- AlB2-type MgB2: LAK V/N 9 A^3/atom; vs experimental value: volume = 9.68 Å³/atom (diffraction)
- Sr2ZrPbO6 [P4/mmm]: AM05 V/N 15 A^3/atom